Calculated properties

According to r²SCAN+U, KCeVWO6 (Cm) has a shortest W–O bond length of 1.90 Å, a shortest V–O bond length of 2.04 Å, a shortest Ce–O bond length of 2.43 Å and a shortest K–O bond length of 2.56 Å.
According to r²SCAN+U, cubic quadruple perovskite CaMn7O12 has a shear modulus of 82.7 GPa, a Young's modulus of elasticity of 218 GPa, a Poisson ratio of 0.32, a crystallographic density Dx of 5.08 g/cm³, a bulk modulus (K) of 200 GPa and an elastic anisotropy (universal index) of 0.04. Experimentally, CaMn7O12 (rhombohedral quadruple perovskite, R-3) has a bulk modulus of 190 GPa (single crystal, 300 K, high-pressure single-crystal XRD).
According to r2SCAN meta-GGA, Ta5Co (Cmmm) has an electric field gradient Vzz at Co of 3.38 ×10²¹ V/m², an EFG asymmetry parameter η at the Co site of 0.14, a Co NQCC (absolute value) of 34.4 MHz and a frequency of the uppermost Co NQR line of 7.35 MHz.
At the r²SCAN+rVV10 level, Rb2PuBr4F2 (C2/m) shows an atomic volume of 29.6 Å^3/atom.